Simulation summary

formula & symmetry & case & functional & remark & highest optical phonon frequency at Γ [cm^-1] & experimental value \\
\hline
PdIn2 & Fm-3m & - & LDA & without LO-TO splitting & 163 & - \\
cadmium orthogermanate & I-42m & - & MACE-MPA-0 (machine-learned potential) & without LO-TO splitting & 706 & - \\
CuAu-ordered GaAlN2 & P-4m2 & at 12 GPa & r2SCAN & without LO-TO splitting & 755 & - \\
GeSi3 & Pmn21 & - & PBEsol & without LO-TO splitting & 494 & Si0.75Ge0.25 (diamond-type random alloy, Fd-3m): highest zone-centre phonon 502 cm⁻¹ (film, 300 K, Raman scattering) \\
V5Pd & Cmmm & at p = 3 GPa & HSE06 & without LO-TO splitting & 312 & - \\
cobalt monophosphide & I4_1md & - & CHGNet 0.3.0 (machine-learned potential) & doubtful: it relaxed to a cell whose proportions differ from the given one's by over 8%; without LO-TO splitting & 341 & - \\
Hf2SnPtSe8 & P2/m & under uniaxial strain of +2.4% in the [100] direction, other dimensions fixed & rVV10 & without LO-TO splitting & 212 & - \\
SrZn2P2 & P-3m1 & at p = 12 GPa & PBEsol & without LO-TO splitting & 348 & SrZn2P2 (P-3m1): highest zone-centre phonon 313 cm⁻¹ (film, Raman) \\
VCu3 & Pm-3m & - & r2SCAN & without LO-TO splitting & 262 & - \\
PNO & P32 & - & PBEsol & without LO-TO splitting & 1308 & - \\
In3P2N & P3m1 & - & PBEsol & without LO-TO splitting & 491 & - \\
Ra2YMoO6 & Fm-3m & under biaxial strain of +0.75% in the (001) plane & PBEsol & without LO-TO splitting & 740 & - \\
LaCu2Ga3 & P6/mmm & under biaxial strain of -0.8% in the (10-10) plane & PET-OMat-S (machine-learned potential) & without LO-TO splitting & 233 & - \\
BaIrPdO6 & P312 & - & PBEsol & without LO-TO splitting & 669 & - \\
vanadium disulfide & Pa-3 & - & PBEsol & without LO-TO splitting & 301 & VS2 (P-3m1): highest zone-centre phonon 390 cm⁻¹ (powder, 5 K, far-infrared absorption in a CsI pellet) \\
YAlO3 & Imma & -3% uniaxial strain along [100] & r2SCAN & without LO-TO splitting & 808 & - \\